crystal; symmetry; case; functional; remark; result; measured
BaPdN; P42/mmc; O substituting for N, 1 in 8; rev-vdW-DF2; -; density of states within about 0.4 eV of the Fermi level 0.479 states/eV per atom; -
Ca-Pt-Ga compound CaPt4Ga6; P-6m2, hexagonal; Al-on-Ga substitution (5-fold site), site fraction 1/18; GGA-PBEsol; -; density of states within about 0.4 eV of the Fermi level 0.369 states/eV per atom; -
HfFePd6; P63/mmc; neutral Pd vacancy (site 2 of 2), 32-atom cell; GGA-PBEsol; -; "density of states within about 0.4 eV of the Fermi level 0.593 states/eV per atom; spin polarisation near the Fermi level -29.71 %; net spin moment of the cell 16.17 μB; largest spin moment on one atom 3.403 μB"; -
211 MAX phase Ta2AlC; -; Mn-on-Al substitution, 25% Mn-doped; DFT-LDA; -; density of states within about 0.4 eV of the Fermi level 0.384 states/eV per atom; -
Nb-Pt-Sn compound NbPt6Sn; P4/mmm, tetragonal; neutral Sn vacancy defect, 32-atom host supercell; rev-vdW-DF2; -; density of states within about 0.4 eV of the Fermi level 0.510 states/eV per atom; -
Mo-Ir-Co compound Mo2Ir3Co3; P-6m2, hexagonal; Re-on-Mo substitution (site 1 of 2), site fraction 1/6; DFT-LDA; -; "density of states within about 0.4 eV of the Fermi level 0.929 states/eV per atom; spin polarisation near the Fermi level 1.98 %; net spin moment of the cell 3.637 μB; largest spin moment on one atom 0.457 μB"; -
Ru-Cu-Al compound Ru3CuAl6; Amm2, orthorhombic; neutral Al antisite on the Ru site (next to 9 Al, 4 Cu and 1 Ru), 30-atom host supercell; AM05; -; density of states within about 0.4 eV of the Fermi level 0.275 states/eV per atom; -
GaSn7Si6Ge10; P1, triclinic; pair arrangement: intermediate; AM05; doubtful; density of states within about 0.4 eV of the Fermi level 0.123 states/eV per atom; -
Zr-Ga compound Zr5Ga4; P63/mcm, hexagonal; Hf-on-Zr substitution (14-fold site), site fraction 1/20; HSE06 hybrid DFT; -; density of states within about 0.4 eV of the Fermi level 0.693 states/eV per atom; -
GeSi12C; R3m, rhombohedral; In-on-Ge substitution, site fraction 1/4; GFN1-xTB (tight binding); -; density of states within about 0.4 eV of the Fermi level 0.118 states/eV per atom; -
Zr-Zn-In-Ga compound Zr8Zn4In3Ga; Immm, orthorhombic; -; GGA-PBEsol; -; "density of states within about 0.4 eV of the Fermi level 0.737 states/eV per atom; energy of mixing from Zr2ZnIn and Zr2ZnGa in the I4/mmm structure 1.774 meV/atom"; -
Pd-In compound Pd4In3; R-3, rhombohedral; Pb-on-In substitution, site fraction 1/12; HSEsol; -; density of states within about 0.4 eV of the Fermi level 0.263 states/eV per atom; -
gamma′-Ni3Al; Pm-3m; -; HLE17; -; "density of states within about 0.4 eV of the Fermi level 0.790 states/eV per atom; spin polarisation near the Fermi level -35.73 %; largest spin moment on one atom 0.183 μB"; ordered moment 0.075 μB (cubic Cu3Au type (L1_2), for Ni, magnetisation)
Ti-Pd-Au compound Ti4Pd4Au3; I4/mmm, tetragonal; -; r2SCAN+SOC; -; density of states within about 0.4 eV of the Fermi level 0.629 states/eV per atom; -
C40 TaSi2; -; Au-on-Ta substitution, 16.7% Au-doped; vdW-DF3-opt2; -; density of states within about 0.4 eV of the Fermi level 0.303 states/eV per atom; -
Ca3Zn2As4 (calcium zinc arsenide); C2/m, monoclinic; Ga-on-Zn substitution, site fraction 1/8; GGA-PBEsol; -; density of states within about 0.4 eV of the Fermi level 0.129 states/eV per atom; -
Ti3VC2N2; P4/mmm; neutral Ti vacancy (next to 4 C and 2 N), 32-atom cell; GGA-PBEsol; -; density of states within about 0.4 eV of the Fermi level 0.404 states/eV per atom; -
CaRh6As4 (calcium rhodium arsenide); P-6m2, hexagonal; -; r2SCAN+SOC; -; density of states within about 0.4 eV of the Fermi level 0.455 states/eV per atom; -
Cu3AsS4; I-42m; Na substituting for As, 1 in 4; GGA-PBEsol; -; density of states within about 0.4 eV of the Fermi level 0.508 states/eV per atom; -
V-Pd compound V2Pd5; C2/c, monoclinic; -; r2SCAN meta-GGA; -; "density of states within about 0.4 eV of the Fermi level 0.898 states/eV per atom; spin polarisation near the Fermi level 34.17 %; largest spin moment on one atom 1.693 μB"; -
Co-Al compound CoAl5; P-3m1, trigonal; -; TM; -; "density of states within about 0.4 eV of the Fermi level 0.483 states/eV per atom; spin polarisation near the Fermi level -17.63 %; largest spin moment on one atom 0.694 μB"; -
Mg-La-Y compound Mg9LaY2; C2/m, monoclinic; -; optB88-vdW; -; density of states within about 0.4 eV of the Fermi level 0.846 states/eV per atom; -
Zr-Ag-Zn compound ZrAgZn2; Cmcm, orthorhombic; -; HSEsol; -; density of states within about 0.4 eV of the Fermi level 0.405 states/eV per atom; -
In3SbTe6; P21/m; Pb substituting for Sb, 1 in 4; rVV10; -; density of states within about 0.4 eV of the Fermi level 0.231 states/eV per atom; -
Ti-Co compound Ti5Co3; P63/mcm, hexagonal; neutral Co vacancy defect, 32-atom host supercell; HSE06 hybrid DFT; -; density of states within about 0.4 eV of the Fermi level 0.736 states/eV per atom; -
Y-Sc-Zn-In compound YScZnIn; P42/mmc, tetragonal; -; r2SCAN+SOC; -; density of states within about 0.4 eV of the Fermi level 0.650 states/eV per atom; -
AuAg; Imma; -; r2SCAN meta-GGA; -; density of states within about 0.4 eV of the Fermi level 0.259 states/eV per atom; -
Ta5Si3 (tantalum silicide); Fmmm, orthorhombic; In-on-Ta substitution (11-fold site), site fraction 1/20; r2SCAN+rVV10+SOC; -; density of states within about 0.4 eV of the Fermi level 0.329 states/eV per atom; -
Co2AlSi2 (cobalt aluminum silicide); P-3m1, trigonal; As-on-Co substitution, 5.56% As-doped; r2SCAN meta-GGA; -; density of states within about 0.4 eV of the Fermi level 0.227 states/eV per atom; -
Am; I4/mmm; -; GGA-PBEsol; -; "density of states within about 0.4 eV of the Fermi level 2.104 states/eV per atom; largest spin moment on one atom 6.063 μB"; -
TaMo4N5 (tantalum molybdenum nitride); Amm2, orthorhombic; neutral N vacancy defect (site 2 of 5), 50-atom host supercell; r2SCAN meta-GGA; -; density of states within about 0.4 eV of the Fermi level 0.459 states/eV per atom; -
MgPtSi; Pnma; -; r2SCAN+D3(BJ)+SOC; -; density of states within about 0.4 eV of the Fermi level 0.286 states/eV per atom; -